Computed values

## akimotoite (magnesium metasilicate) (R3̄)
vdW-DF-cx results
bulk modulus: 197 GPa
expt.: bulk modulus = 208 GPa (Brillouin scattering)

## kagome CsTi₃Bi₅
revPBE+D3, Reuss's bound, as under hydrostatic pressure results
bulk modulus: 30 GPa

## zinc blende aluminum arsenide (F4̄3m)
rVV10 results
bulk modulus: 65 GPa
expt.: bulk modulus = 77 GPa (zincblende)

## tricobalt tetroxide (Co₃O₄) (Fd3̄m)
optB88-vdW results
bulk modulus: 212 GPa
expt.: bulk modulus = 190.5 GPa (polycrystal, 295 K, resonant ultrasound spectroscopy)